Computed values

ZrPtGe2 [P4/nmm, no. 129] | DFT (PBEsol) | compression modulus 143 GPa
PbGaAlSe4 [P4/nbm, no. 125] | HSE06 hybrid DFT | enthalpy of formation -0.8 eV atom⁻¹
HfPtS2Se2 [C2/m, no. 12] | HISS | computed lowest direct bandgap 1.708 eV
chalcopyrite CuInSe2 | B1WC | computed lowest direct bandgap 0.731 eV [measured: band gap = 1.04 eV (298 K)]
AlN [P42/mnm, no. 136] | SCAN+rVV10 | volume 11 A^3/atom [measured: AlN (P63mc): volume = 10.43 Å³/atom (diffraction)]
NbNiB4 [Cmmm, no. 65] | DFT (PBEsol) | lowest Γ-point phonon frequency excluding acoustic modes (imaginary reported as negative) 63.05 cm⁻¹ | total EPC strength λ 0.893 | electronic MFP λe (T = 300 K) 2.351 nm
HfTi3O8 [C222, no. 21] | PBEsol+U | computed lowest direct bandgap 2.621 eV
CaRuNiSi2 [I-4m2, no. 119], on the lattice of CaRuPtSi2 | HSE06 hybrid DFT | electronic density of states near the Fermi level (within about 0.2 eV) 0.280 states/eV per atom
Ge5C [I-4m2] | DFT (PBEsol) | volume 19 A^3/atom
Si-III | r2SCAN meta-GGA (remark: metallic, and in good metals electrons carry most of the heat; the lattice part leaves out scattering by electrons, so may be too high) | lowest Γ-point phonon frequency excluding acoustic modes (imaginary reported as negative) 174.4 cm⁻¹ | direction-averaged lattice contribution to the thermal conductivity at 300 K 35.85 W/mK | isotropic average of the lattice thermal conductivity tensor at 300 K in the absence of isotopic disorder 37.04 W/mK [measured: thermal conductivity = 20 W/(m K) (polycrystal, 300 K, measured total)]
Ni3Si [Pm-3m] | r2SCAN-L | volume 11 A^3/atom
MoIrSi [Imma, no. 74] | BEEF-vdW | electronic density of states near the Fermi level (within about 0.2 eV) 0.573 states/eV per atom